Formula & Space group & Case & Theory & Remark & Result & measured \\
\hline
LaAlO₃ & Imma & at p = 8 GPa & DFT (PBEsol) & - & volume 10.4 Å³/atom & LaAlO3 (Pm-3m) at ambient pressure: volume = 11.11 Å³/atom (diffraction) \\
LiIn₂ & P3̄m1 & - & PBE+D3(BJ) & doubtful: the k-mesh, or the interpolation on it, may be too coarse & density of states N(E) averaged over approximately E_F ± 0.2 eV 0.296 states/eV per atom; ⟨v_F⟩ 9.690 10⁵ m/s & - \\
Si₂GeO₆ & C222 & +2% biaxial strain parallel to (001) & SevenNet-0+D3(BJ) (machine-learned potential) & - & volume 14.9 Å³/atom & - \\
Sc₂InGa₂N₅ & R3̄m & +0.75% biaxial strain parallel to (0001) & DFT (PBE) & - & cell parameter a 3.187 Å; lattice constant c 38.26 Å; density 6.133 g/cm³; avg. NN distance r_NN 2.218 Å; minimum first-shell distance around In 2.329 Å; longest In–neighbour distance in the first coordination sphere 2.329 Å & - \\
Cs₂LiAgCl₄ & P4mm & - & DFT (PBEsol) & - & electron effective mass m* 0.39 m_0 & - \\
HfSSe & P3m1 & -1.5% biaxial strain parallel to (0001) & PBE+D3(BJ) & - & theoretical band-gap energy 0.30 eV & - \\
Ga₃PAs₂ & P3m1 & - & MACE-MPA-0 (machine-learned potential) & - & C44 34.16 GPa; Poisson's ratio (Voigt–Reuss–Hill average) 0.273; empirically estimated Vickers hardness 5.775 GPa; longitudinal sound velocity v_l (polycrystalline) 5.073 km/s; polycrystalline shear wave velocity 2.835 km/s; Debye temperature derived from elastic moduli 331.9 K & - \\
B3 AlSb & - & - & RPBE & - & theoretical band-gap energy 1.29 eV & band gap = 1.6 eV (300 K) \\
Ge₂C₃ & R3̄m & - & AM05 & - & density of states N(E) averaged over approximately E_F ± 0.2 eV 0.189 states/eV per atom & - \\
Co3NiGe4 & R3 & +0.8% biaxial strain in the (0001) plane & DFT (PBE) & doubtful: the k-mesh, or the interpolation on it, may be too coarse & density of states N(E) averaged over approximately E_F ± 0.2 eV 0.438 states/eV per atom & - \\
Fe & I4/mmm & - & vdW-DF-C09 & - & density of states N(E) averaged over approximately E_F ± 0.4 eV 1.293 states/eV per atom; maximum local spin moment 1.445 μB & Fe (γ (fcc)): ordered moment = 0.7 μB (for Fe, precipitates in fcc copper, 1.5-4.6 K, neutron diffraction) \\
3C-SiC & F-43m & at 2 GPa & DFT (PBE) & without LO-TO splitting & ω_max(Γ) 783 1/cm & SiC (3C (zinc blende), F-43m) at ambient pressure: highest zone-centre phonon = 797.5 cm⁻¹ (292 K, FTIR reflectance) \\
Ge₇Si & Cmm2 & -1% biaxial strain parallel to (001) & DFT (r2SCAN) & - & volume 22.0 Å³/atom & - \\
SnSiO₄ & P2₁/c & -2.4% biaxial strain parallel to (001) & DFT (PBEsol) & - & electron effective mass m* 0.30 m_0 & - \\
HfTiGe₂Si₂ & F222 & +1.2% biaxial strain parallel to (001) & DFT (PBEsol) & - & density of states N(E) averaged over approximately E_F ± 0.2 eV 0.347 states/eV per atom; E(ε) − E(0) 3.744 meV/atom; avg. in-plane stress (+ = tension) 3.100 GPa & - \\
HfTi₃Si₂Ge₂ & Pmmm & - & PET-OMat-S (machine-learned potential) & - & lowest ω_opt(Γ) (< 0 if imaginary) -72.15 1/cm & - \\